DFT results

Formula  Space group  System  experiment  Theory  Remark  Result
copper peroxide  Pnnm, #58  -  -  r2SCAN+U  -  shear modulus 48 GPa; Young's modulus 128 GPa
Sr2Ti2RuN5  Immm, #71  -  -  r2SCAN  the magnetic order is undecided  largest atomic moment 0.22 μB; magnetisation 0.00 T; size of the spin polarisation at Fermi level 0.00 %; lead of parallel spins over the best other order -2 meV per magnetic atom
ZnTa2O5  Cmmm  -  -  r2SCAN  -  volume 13.9 Å³ per atom
Ni2ZrO5  Cmcm  -  -  r2SCAN+U  -  volume 11.6 Å³ per atom
Pd3TiO5  P2/m, #10  -  -  HSE06  -  calculated band gap 1.02 eV
BaLa4Si3O13  P63, #173  -  -  HSE06  -  calculated least direct gap 6.47 eV
Ag2ZnCoS3  Cc, #9  -  -  r2SCAN+rVV10  -  energy of formation -0.34 eV per atom
ScCo2  Fd-3m  -  volume 13.63 Å³/atom (diffraction)  r2SCAN  -  volume 13.7 Å³ per atom
Sr2LaGaS5  Pnma, #62  -  -  r2SCAN  -  energy of formation -2.03 eV per atom
Mo7Si3  P42/mmc, #131  -  -  r2SCAN  -  calculated band gap 0.00 eV
Hf2VN4  Fd-3m, #227  -  -  r2SCAN  -  bulk modulus 240 GPa
CsNbN2  Fd-3m  -  -  HSE06  -  calculated band gap 2.60 eV
LuCrCoSi2  P4/nmm  (102) surface  -  r2SCAN  -  surface energy 1.94 J/m²
Fe3Co4  R3, #146  -  -  r2SCAN  -  largest atomic moment 2.87 μB; magnetisation 2.27 T; size of the spin polarisation at Fermi level 66 %; lead of parallel spins over the best other order 204 meV per magnetic atom
Ti6IrCu  P4mm, #99  -  -  r2SCAN  -  density 7.10 g/cm³; energy above competing phases 59 meV/atom; cohesive energy 5.18 eV/atom; states at Fermi level 0.85 per eV per atom
BaGeO2  Pbcm, #57  -  -  r2SCAN  -  volume 18.8 Å³ per atom